First-principles data

Formula; Symmetry; Functional; Remark; Calculated band gap [eV]; experiment
monoclinic LiBr3; C2/m; evGW0; -; 3.58; -
monoclinic Cs3Bi2Br9; Cm; hybrid DFT (HSE06); -; 3.48; Cs3Bi2Br9 (P-3m1): optical gap = 2.62 eV (powder, absorption edge)
orthorhombic Na5InO4; P2_12_12; DFT (r2SCAN); -; 2.09; -
Li4BaSrTe4; P2/m; HSEsol; -; 2.83; -
double perovskite Ba2CdWO6; Fm-3m; hybrid DFT (HSE06); -; 4.57; -
tetragonal CdCrCl4; I4_1md; DFT-PBE; -; 0.80; -
tetragonal CaSmAlO4; I4mm; DFT (r2SCAN); 4f levels left out; 3.79; -
rhombohedral PbMgP2S6; R3; hybrid DFT (HSE06); -; 3.07; -
rhombohedral Rb3LaBr6; R-3c; r2SCAN+rVV10; -; 4.61; -
rhombohedral Cs3Mo2Br9; R3m; r2SCAN+rVV10; -; 2.31; -
trigonal RhTeBr; P3m1; hybrid DFT (HSE06); -; 1.43; -
trigonal K2ZnAc2S5; P3m1; hybrid DFT (HSE06); -; 2.98; -
orthorhombic Mn(PF6)I; Imma; hybrid DFT (HSE06); -; 4.69; -
Rb3KNa2P2; P3m1; hybrid DFT (HSE06); -; 0.93; -
NaCu3HfSe4; P-43m; hybrid DFT (HSE06); -; 2.43; -
trigonal RbCo2GeO6; P312; hybrid DFT (HSE06); -; 2.92; -